Calculated properties

HSE06 gives monoclinic VNi intermetallic (P21/m, monoclinic) (ε_[010] = +1.6%, uniaxial) an average volume per atom of 11.6 Å³ per atom.

r²SCAN predicts that Y6InBiO2 (Fm-3m) has an average volume per atom of 21.9 Å³ per atom.

As measured, unstrained MgAl2O4 (Fd-3m) has a volume of 9.42 Å³/atom (diffraction). r²SCAN gives MgAl2O4 spinel (Fd-3m) (-2% biaxial strain in the (110) plane) an average volume per atom of 9.2 Å³ per atom.

PBEsol predicts that BeHgZn2S4 (R3m) has an average volume per atom of 19.3 Å³ per atom.

PBEsol predicts that tetragonal YTi2TaO8 (yttrium titanium tantalum oxide) (I-4m2, tetragonal) has an average volume per atom of 12.3 Å³ per atom.

HSE06+D3(BJ) predicts that monoclinic Hf2 S4 Se2 Zr1 (Cm, monoclinic) has an average volume per atom of 22.1 Å³ per atom.

PBEsol gives defect chalcopyrite CdAl2Te4 an average volume per atom of 31.7 Å³ per atom.

r2SCAN+D3(BJ) predicts that monoclinic Hf1 Se2 Te2 Zr1 (P2/m, monoclinic) has an average volume per atom of 28.3 Å³ per atom.

r2SCAN+D3(BJ)-ATM gives La4Hf (R-3m) (at 2 GPa) an average volume per atom of 30.0 Å³ per atom.

HISS predicts that rhombohedral Rb4MgP2 (rubidium magnesium phosphide) (R-3m, rhombohedral) has an average volume per atom of 40.9 Å³ per atom.

SevenNet-l3i5 (machine-learned potential) gives triclinic Al2 Be2 N1 P5 Si2 (P1, triclinic) (ε_[100] = -3.6%, uniaxial) an average volume per atom of 15.7 Å³ per atom.

r²SCAN gives CaPt2P4 (I4/mmm) an average volume per atom of 18.8 Å³ per atom.

r²SCAN gives tetragonal Ir4PdAuZn6 intermetallic (I4/mmm, tetragonal) (ε_[001] = +2%, uniaxial) an average volume per atom of 13.9 Å³ per atom.

Tersoff (force field) gives trigonal Ge9 Si7 (P3m1, trigonal) (ε_[0001] = +0.8%, uniaxial) an average volume per atom of 21.5 Å³ per atom.

MACE-MPA-0 (machine-learned potential) gives tetragonal CsKOsO4 (cesium potassium osmium oxide) (I-4, tetragonal) an average volume per atom of 26.8 Å³ per atom.

HSE06 predicts that SiGe4C (Cm) has an average volume per atom of 18.2 Å³ per atom.

r2SCAN+SOC gives monoclinic Mg4Pt3AuAl2 intermetallic (C2, monoclinic) an average volume per atom of 17.6 Å³ per atom.

As measured, AgAlTe2 (I-42d) has a volume of 29.31 Å³/atom (diffraction). PET-OMAD-S (machine-learned potential) predicts that tetragonal AgAlTe2 (silver aluminum telluride) (I-42d, tetragonal) has an average volume per atom of 30.0 Å³ per atom.

MACE-MPA-0 (machine-learned potential) predicts that tetragonal FeCu4S4 (iron copper sulfide) (I-42m, tetragonal) (ε_[001] = +3%, uniaxial) has an average volume per atom of 16.9 Å³ per atom.

SevenNet-0 (machine-learned potential) gives Na2HgSnSeS3 (P1) an average volume per atom of 28.9 Å³ per atom.

r2SCAN+SOC gives cubic NiAlGe (nickel aluminum germanide) (F-43m, cubic) (external pressure of 12 GPa) an average volume per atom of 13.5 Å³ per atom.

mBEEF predicts that orthorhombic Rh2CdIn3 intermetallic (Fmmm, orthorhombic) has an average volume per atom of 20.9 Å³ per atom.

HSE06+D3(BJ) predicts that WMoSe4 (Cm) has an average volume per atom of 18.9 Å³ per atom.

r²SCAN gives monoclinic Cd3ZnTe4 (cadmium zinc telluride) (Cm, monoclinic) an average volume per atom of 33.5 Å³ per atom.

PBEsol gives monoclinic Ge1 Hf1 O3 (P21/m, monoclinic) an average volume per atom of 13.4 Å³ per atom.

PET-MAD-S 1.6 (machine-learned potential) gives NaSrAt3 (P63/mmc) (at 3 GPa) an average volume per atom of 43.0 Å³ per atom.

LDA gives cubic ZrPtNi4 intermetallic (F-43m, cubic) (external pressure of 7.5 GPa) an average volume per atom of 11.9 Å³ per atom.

PET-OMat-S (machine-learned potential) gives monoclinic As1 Au2 O8 P1 (C2, monoclinic) (remark: doubtful: it relaxed to a cell whose proportions differ from the given one's by over 8%) an average volume per atom of 16.0 Å³ per atom.

Measurements on unstrained LiI (Fm-3m) find a volume of 27.00 Å³/atom (diffraction). rev-vdW-DF2 predicts that LiI (P-3m1) (-1% uniaxial strain along [1-100]) has an average volume per atom of 32.6 Å³ per atom.

MACE-MPA-0 (machine-learned potential) predicts that AgTl2AsS2 (I-4m2) (at 1 GPa) has an average volume per atom of 27.5 Å³ per atom.

GFN1-xTB (tight binding) gives SnGeSi4 (P3m1) (at 1 GPa) an average volume per atom of 23.6 Å³ per atom.

r2SCAN+rVV10 predicts that tetragonal La2NiGa intermetallic (P4/mmm, tetragonal) has an average volume per atom of 24.0 Å³ per atom.